Calculated properties

crystal & symmetry & case & theory & remark & result & observed \\
\hline
HfVS₄ & P3̄m1 & +2% (0001) biaxial strain & PBE & - & magnetic moment 0.2 μB per atom & - \\
V₂MoS₆ & P4₂/mnm & at a pressure of 15 GPa & LDA & - & computed E_g 0.0 eV & - \\
Bi5SbSe4Te5 & Cm & -2.4% biaxial strain in the (001) plane & HSE06@PBE & - & computed E_g 0.5 eV & - \\
ZrZn₂In & P4/mmm & - & revPBE & - & density of states N(E) averaged over approximately E_F ± 0.2 eV 0.365 states/eV per atom; Fermi velocity averaged over the Fermi surface 5.890 10⁵ m/s & - \\
FePt & Pm-3m & - & r2SCAN & not the ground state & density of states N(E) averaged over approximately E_F ± 0.2 eV 1.075 states/eV per atom; Fermi velocity averaged over the Fermi surface 3.589 10⁵ m/s; degree of spin polarisation around E_F -74.11 %; highest spin magnetic moment among all atomic sites 3.279 Bohr magnetons & FePt (CuAuI type, P4/mmm): ordered moment 2.8 μB (for Fe, 300 K, ordered, moment parallel to c, neutron diffraction) \\
WSi3C4 & P3m1 & - & LDA & doubtful: it includes the strain energy of another functional's geometry & formation enthalpy 0.0 eV per atom & - \\
GeSiO₄ & C2/m & at a pressure of 3 GPa & PBEsol & - & harmonic average of the effective mass of holes over crystal directions 1.247 m_e & - \\
GaIn₂BN₄ & P3m1 & - & PBEsol & - & computed minimum direct band gap 0.398 eV & - \\
TaNbN₂ & P6̄m2 & - & LDA & doubtful: it includes the strain energy of another functional's geometry & formation enthalpy -1.6 eV per atom & - \\
lutetium monosulfide (LuS) & P6₃/mmc & - & PBE+D3 & - & average volume per atom 19 Å^3/atom & LuS (Fm-3m): volume 19.12 Å³/atom (diffraction) \\
Ti₂TaNbCo₈ & P3m1 & - & LDA & - & density of states N(E) averaged over approximately E_F ± 0.4 eV 1.504 states/eV per atom; degree of spin polarisation around E_F -5.26 %; highest spin magnetic moment among all atomic sites 0.419 Bohr magnetons & - \\
LaLuY2O6 & Pm & -2% uniaxial strain along [010] & PET-OMat-S (machine-learned potential) & - & average volume per atom 14 Å^3/atom & - \\